Within LDA+U, chromium sulfide bromide (CrSBr) (space group Pmmn, #59) is found to have a highest spin moment of any atom of 2.878 μ_B. Measurements on it find an ordered moment of 3.09 μB (for Cr, at 1.8 K, by neutron diffraction, on a powder).
Zr<sub>2</sub>GeSi<sub>2</sub> (space group C2/c, #15) was studied in r2SCAN meta-GGA, where its electrical resistivity at 300 K equals 67 μΩ·cm.
Within PET-MAD-S 1.6 (machine-learned potential), Ta<sub>2</sub>W<sub>2</sub>Ru (space group C2/m, #12) is found to have a Voigt–Reuss–Hill shear modulus of 102.8 GPa, a Hill-averaged Young's modulus of 266.0 GPa, a ν<sub>H</sub> of 0.293, a polycrystalline longitudinal elastic wave velocity v<sub>l</sub> of 4.543 km/s, an isotropic aggregate V<sub>S</sub> of 2.457 km/s and a Debye temperature Θ<sub>D</sub> from the average sound velocity of 322.7 K.
Rb<sub>2</sub>SnCl<sub>4</sub>Br<sub>2</sub> (space group I4/mmm, #139) was studied in PET-MAD-S 1.6+D3(BJ) (machine-learned potential), where its E<sub>f</sub> equals -1.8 eV atom⁻¹.
BaAgAuF6 (space group C2, no. 5) was studied in revPBE0, where its cell volume per atom equals 20 Å³/atom.
SrAl<sub>2</sub>Se<sub>4</sub> (space group I422, #97) was studied in PET-OMat-S+D3(BJ) (machine-learned potential), where its cell volume per atom equals 26 Å³/atom.
Cu2MgSnSSe3 (space group Cm) was studied in AM05 (remark: doubtful: it includes the strain energy of another functional's geometry), where its E<sub>f</sub> equals -0.5 eV atom⁻¹.
Within DFT-LDA, Ta5Nb3Pt2 (space group Amm2) (remark: doubtful: it includes the strain energy of another functional's geometry) is found to have an E<sub>f</sub> of -0.2 eV atom⁻¹.
Within MACE-MPA-0 (machine-learned potential), Lu<sub>2</sub>Cu<sub>2</sub>S<sub>2</sub>TeSe (space group Cm, #8) is found to have an E<sub>f</sub> of -1.2 eV atom⁻¹.
Within DFT-LDA, Ta<sub>3</sub>Mo<sub>3</sub>Pt<sub>2</sub> (space group R32, #155) is found to have an E<sub>f</sub> of -0.3 eV atom⁻¹.
InAl<sub>3</sub>AsPSb<sub>2</sub> (space group Cm, #8) was studied in PET-MAD-S 1.6 (machine-learned potential), where its B<sub>0</sub> equals 59 GPa.
CsKSb<sub>2</sub>SSe<sub>3</sub> (space group P1, #1) was studied in HSE06 hybrid DFT, where its cell volume per atom equals 38 Å³/atom.
Within evGW0@r2SCAN, CsH<sub>2</sub>N (space group P2<sub>1</sub>/m, #11) is found to have a calculated bandgap of 4.6 eV.
Within TASK, Ba<sub>2</sub>MgSe<sub>2</sub>I<sub>2</sub> (space group I4/mmm, #139) is found to have a calculated E<sub>g</sub>^dir of 3.869 eV.
Within SevenNet-l3i5 (machine-learned potential), InAl4SbP4 (space group Cm) is found to have a polycrystalline longitudinal elastic wave velocity v<sub>l</sub> of 5.790 km/s, an isotropic aggregate V<sub>S</sub> of 3.222 km/s and a Debye temperature Θ<sub>D</sub> from the average sound velocity of 372.5 K.
Within GW (G0W0@PBE), Be<sub>2</sub>Hg<sub>2</sub>STe<sub>3</sub> (space group Pmm2, #25) (biaxial ε<sub>∥</sub> = -2%, (001) plane) is found to have a calculated bandgap of 0.6 eV.
Within DD-PBE0, Mg<sub>4</sub>SSe<sub>3</sub> (space group Pm-3m, #221) (at 3 gigapascals) is found to have a calculated E<sub>g</sub>^dir of 2.975 eV.
face-centered tetragonal indium (biaxial ε<sub>∥</sub> = +1.5%, (100) plane) was studied in r2SCAN+SOC, where its DOS within ~0.2 eV of E<sub>F</sub> equals 0.404 states/eV per atom, its mean carrier speed at the Fermi energy equals 16.33 10⁵ m/s, its intraband plasma frequency ω<sub>p</sub> (isotropic average) equals 10.43 eV, its ⟨ρλ⟩ (orientational average) equals 7.570 10⁻¹⁶ Ω m² and its mean in-plane stress (negative in compression) equals 1.030 GPa. As measured, unstrained In (I4/mmm) has a plasma energy of 10.9 eV (unrestricted Drude plus two-Lorentz fit).
Al2B2AsP3 (space group Pm) was studied in HSE06 hybrid DFT, where its cell volume per atom equals 16 Å³/atom.
lead metavanadate (PbV<sub>2</sub>O<sub>6</sub>) (space group C222, #21) was studied in HSE06 hybrid DFT, where its frequency of the highest optical mode at Γ in the computed cell equals 1015 cm^-1.
Ca3ZnV2O8 (space group R-3m) was studied in PET-OMat-S (machine-learned potential), where its cell volume per atom equals 13 Å³/atom.
Within r2SCAN meta-GGA, Cu<sub>4</sub>Si (space group Im-3m, #229) is found to have a cell volume per atom of 15 Å³/atom.
Within r2SCAN meta-GGA, SnLuLa<sub>2</sub>N (space group #123) is found to have a calculated bandgap of 0.0 eV.
Within GGA-PBEsol, MgZnO<sub>2</sub> (space group Cmmm, #65) (biaxial ε<sub>∥</sub> = +1.5%, (001) plane) is found to have a strain energy of 2.120 meV per atom and a mean in-plane stress (negative in compression) of 2.037 GPa.